First-principles data

| Crystal | Symmetry | Case | Theory | Result | experiment |
|---|---|---|---|---|---|
| α-MoB | - | - | linear response in PBEsol | electron-phonon coupling strength 0.39 | - |
| orthorhombic UO2Br2 | #65 | - | an independent-particle absorption spectrum (r2SCAN+D4, shifted to HSE06's gap) | ion-clamped dielectric constant within the independent-particle approximation (IPA) 3.63; IPA birefringence Δn(0) in the static limit 0.172; independent-particle refractive index in the long-wavelength limit 1.91; Abbe's number 15.0; calculated absorption onset relative to the band gap 0.25 eV | - |
| cubic YMgPt2 | #225 | - | r²SCAN | average volume per atom 18.7 Å³ per atom | - |
| trigonal PdH | #156 | - | PBEsol | ωln 27.0 meV; clean-limit London penetration depth 38 nm; ξ0 (clean limit) 398 nm; relative spread of the superconducting gap Δk across the Fermi surface 77 %; electron–phonon coupling constant times mean square phonon energy 1536 meV² | - |
| Li2BeF4 | Cmcm | - | HSE06 | calculated direct gap Eg^dir 10.69 eV | - |
| monoclinic Na3NbSe4 | #5 | - | r2SCAN+rVV10 | average volume per atom 24.2 Å³ per atom | - |
| orthorhombic LiSr2Pt2 | #71 | - | PBEsol | magnetic moment per atom 0.00 μB/atom | - |
| tetragonal TeSeO4 | #81 | window: 120 400 | r²SCAN | Raman shift of the strongest line from 120 to 400 cm⁻¹ 226 cm⁻¹; dS/dΩ of the strongest Raman line within 120–400 cm⁻¹ 205.8 10⁻⁹ per cm and steradian; total Raman dS/dΩ (non-LO modes, 120–400 cm⁻¹) 974.2 10⁻⁹ per cm and steradian; peak area of the strongest Raman mode in the 120–400 cm⁻¹ region normalized to the area of the entire spectrum 7 %; highest Γ-point phonon frequency without LO–TO splitting 894 cm⁻¹ | - |
| cubic Ge23Si4 | #227 | - | r2SCAN+rVV10 | average volume per atom 22.1 Å³ per atom | - |
| Sr2ZnN2 | I4/mmm | - | r²SCAN | average volume per atom 19.0 Å³ per atom | volume 19.24 Å³/atom (diffraction) |
| cubic Cu7Al | #225 | - | r2SCAN, for the best-conducting or the mean polarisation | first plasmon energy Ep (best-conducting or mean polarisation) 11.21 eV | - |
| β-Ta2N | - | - | PBEsol | formation energy -1.06 eV atom⁻¹ | formation enthalpy -270.7 kJ/mol (298.15 K, combustion bomb calorimetry) |